{"formula": "monoclinic CuZr intermetallic", "sg": "Cm, no. 8", "xc": "r²SCAN", "density of states within about 0.2 eV of the Fermi level [states/eV per atom]": 0.888}
{"formula": "tetragonal BaCu2O2 (barium copper oxide)", "sg": "I4_1/amd, no. 141", "xc": "r²SCAN", "remark": "doubtful", "lattice constant c [Å]": 10.06, "shortest distance from Ba to its first shell of neighbours [Å]": 2.626, "experiment": "a = 5.722, c = 10.064 Å (diffraction)"}
{"formula": "orthorhombic PbH3BrClF", "sg": "Pnma, no. 62", "xc": "rVV10", "hole mass (harmonic mean over directions) [m_e]": 2.553}
{"formula": "orthorhombic YLu2NbO7 (yttrium lutetium niobium oxide)", "sg": "Cmcm, no. 63", "case": "on the lattice of LaLu2NbO7", "xc": "r²SCAN", "remark": "doubtful", "mean electron effective mass [m_e]": 1.56}
{"formula": "monoclinic Pb6SSeTe4", "sg": "Cm, no. 8", "xc": "r²SCAN", "remark": "doubtful", "hole mass (harmonic mean over directions) [m_e]": 0.191}
{"formula": "Zr6PtSn", "sg": "Pm-3", "xc": "PET-OMAD-S (machine-learned potential)", "formation energy [eV/atom]": -0.50}
{"formula": "hexagonal Au2Pb3 intermetallic", "sg": "P6_3/mmc, no. 194", "xc": "HSE", "computed band gap [eV]": 0.00}
{"formula": "tetragonal Sc3Cu4 intermetallic", "sg": "I4/mmm, no. 139", "xc": "r²SCAN", "formation energy [eV/atom]": -0.20}
{"formula": "parkerite-type Pd3Bi2Se2", "case": "+1.5% uniaxial strain along [001]", "xc": "r²SCAN", "density of states within about 0.4 eV of the Fermi level [states/eV per atom]": 0.308, "energy relative to the unstrained cell [meV/atom]": 0.822, "uniaxial stress, positive in tension [GPa]": 0.765}
{"formula": "SbIn3O6", "sg": "P21/m", "xc": "HSEsol", "computed band gap [eV]": 1.85}
{"formula": "tetragonal La2Ni3MnSi4 (lanthanum nickel manganese silicide)", "sg": "P-4m2, no. 115", "xc": "MS-B86bl", "net magnetic moment [μB/atom]": 0.29}
{"formula": "tetragonal NbRu5CoAl5 intermetallic", "sg": "I-4m2, no. 119", "xc": "HSE", "density of states within about 0.4 eV of the Fermi level [states/eV per atom]": 0.326}
{"formula": "orthorhombic B2Al2AsSb3", "sg": "Fmm2, no. 42", "xc": "BEEF-vdW", "volume [Å³/atom]": 22.8}
{"formula": "rhombohedral Sb2Sc2Se3Te3", "sg": "R3m, no. 160", "xc": "rev-vdW-DF2", "formation energy [eV/atom]": -0.85}
{"formula": "AmCl2", "sg": "P21/c", "xc": "GGA-PBEsol", "formation energy [eV/atom]": -2.16}
{"formula": "CoNiSi2", "sg": "P21", "case": "on the lattice of CoPtSi2", "xc": "r²SCAN", "mean distance to the nearest neighbour [Å]": 2.346, "mean distance from the Ni site to its 13 nearest neighbours [Å]": 2.659}